First-principles data

MgGe4O9 in C2
functional: HSE06 hybrid DFT
electron band mass: 0.33 m₀

Ag1 Br1 Cl1 in P2_1/m, +1% strain applied along the [010] axis
functional: HSE06+D3(BJ)
computed E_gap: 0.00 eV

Cd1 Hg1 Se4 Zn2 in P-42m, shear strain of +1.5% between the [110] and [001] directions
functional: MS-B86bl
computed E_gap: 0.56 eV

In6 N1 P5 in Pmm2
functional: HSE06 hybrid DFT
computed minimum direct band gap: 0.418 eV

IrSi (iridium monosilicide) in P4/nmm
functional: DFT-LDA
cell volume per atom: 13.5 Å^3/atom
observed: IrSi (Pnma): volume 13.99 Å³/atom (diffraction)

Ga1 In2 Zr1 in I4/mmm
functional: HSE06 hybrid DFT
minimum optical phonon frequency ω_min at the Γ point (imaginary modes negative): 88.28 cm⁻¹

Zn3Cd2In2S8 in F222
functional: HSE06 hybrid DFT
minimum optical phonon frequency ω_min at the Γ point (imaginary modes negative): 43.43 cm⁻¹

Cd2 Mg1 O6 Zn3 in P3m1
functional: HSE06 hybrid DFT
computed minimum direct band gap: 1.500 eV

Li4 N2 Zn1 in R-3m
functional: HSE06 hybrid DFT
computed minimum direct band gap: 3.099 eV

Al1 C1 Ta1 Zr1 in P-6m2
functional: MACE-MPA-0 (machine-learned potential)
cell volume per atom: 15.7 Å^3/atom

B1 Cs1 N2 Na2 in I4/mmm
functional: PET-OMAD-S (machine-learned potential)
incompressibility: 43 GPa

Al1 La3 Zn2 in P4/mmm
functional: WC
electronic density of states near the Fermi level (within about 0.4 eV): 0.920 states/eV per atom

Ba1 Ca1 In2 O2 Sr4 in I4/mmm
functional: HSE06 hybrid DFT
remark: doubtful: the cell and its end members may not have kept one structure
ΔH_mix relative to BaSr2InO (P4/mmm) and CaSr2InO (P4/mmm): 14.89 meV/atom

As1 Li1 Sr1 in P-6m2, lattice parameters set to LiBaAs values
functional: DFT (PBEsol)
remark: without LO-TO splitting
highest Γ-point phonon frequency: 359 cm⁻¹

LiZnP in F-43m
functional: DFT (PBEsol)
remark: without LO-TO splitting
highest Γ-point phonon frequency: 380 cm⁻¹
observed: highest zone-centre phonon 363 cm⁻¹ (Raman scattering)

KFe2IO6 in R3
functional: PBEsol+SOC
remark: doubtful
electron band mass: 6.00 m₀

In3 S4 Ta1 in I-43m
functional: DFT (PBEsol)
remark: without LO-TO splitting
highest Γ-point phonon frequency: 423 cm⁻¹

Ag1 Pt5 in P4/mmm
functional: DFT (PBEsol)
minimum optical phonon frequency ω_min at the Γ point (imaginary modes negative): 47.56 cm⁻¹

HgZn3SSe3 in P3m1
functional: DFT (PBEsol)
polycrystalline shear modulus in the Voigt-Reuss-Hill approximation: 23.68 GPa
polycrystalline Young's modulus (Hill): 63.05 GPa
elastic constant C11: 91.27 GPa
elastic constant C12: 46.26 GPa
elastic constant C13: 41.27 GPa

RhAl2 in Cmcm
functional: DFT (PBEsol)
electronic density of states near the Fermi level (within about 0.2 eV): 0.271 states/eV per atom
ħω_p (directional average): 5.134 eV
ρ0λ averaged over transport directions: 14.65 10⁻¹⁶ Ω m²

Pt1 Ru1 Sc1 Zr1 in F-43m, -1% biaxial strain parallel to (001)
functional: MS2
cell volume per atom: 17.4 Å^3/atom

Pt2 S7 Sn2 Te1 in Cm
functional: HSE06 hybrid DFT
cell volume per atom: 23.1 Å^3/atom

Fe1 Pt1 Re1 in P3m1
functional: HSE06 hybrid DFT
remark: not the ground state
net magnetic moment μ: 1.08 μ_B/atom

Co1 Fe2 Ir6 in P-31m
functional: DFT (PBEsol)
remark: without LO-TO splitting
highest Γ-point phonon frequency: 290 cm⁻¹

As1 Ge1 Na1 in R3m
functional: DFT (PBEsol)
incompressibility: 37 GPa

RhNiCu in P4mm
functional: AM05
net magnetic moment μ: 0.37 μ_B/atom

NaInBr4 in I-4
functional: PET-OMat-S+D3(BJ) (machine-learned potential)
elastic constant C11: 1.55 GPa
elastic constant C12: 8.32 GPa
elastic constant C13: 5.54 GPa
elastic constant C33: 6.86 GPa
elastic constant C44: 3.81 GPa

Br6 Hg1 In1 Rb1 in P312
functional: r²SCAN+D3(BJ)-ATM
cell volume per atom: 36.3 Å^3/atom

Ge5 Ir1 Ti2 in C222
functional: WC
electronic density of states near the Fermi level (within about 0.2 eV): 0.511 states/eV per atom

YScCS in P63mc
functional: HSE06 hybrid DFT
remark: without LO-TO splitting
highest Γ-point phonon frequency: 599 cm⁻¹

CoV2S6 in C2/m
functional: HISS
computed E_gap: 0.00 eV

B4 zinc oxide, shear strain of +1.5% between the [0001] and [11-20] directions
functional: DFT (PBEsol)
minimum optical phonon frequency ω_min at the Γ point (imaginary modes negative): 94.56 cm⁻¹
average κL at 300 K: 47.31 W m⁻¹ K⁻¹
lattice thermal conductivity perpendicular to the c axis at 300 K: 45.06 W m⁻¹ K⁻¹
lattice thermal conductivity κL along c at 300 K: 51.83 W m⁻¹ K⁻¹
isotopically pure lattice thermal conductivity κ_pure at 300 K, averaged over x, y and z: 52.59 W m⁻¹ K⁻¹
observed: unstrained ZnO (P63mc): thermal conductivity 54 W/(m K) (300 K, handbook value), thermal conductivity 42 W/(m K) (in the basal plane, 295 K, time-domain thermoreflectance), thermal conductivity 54 W/(m K) (single crystal, along c, 300 K)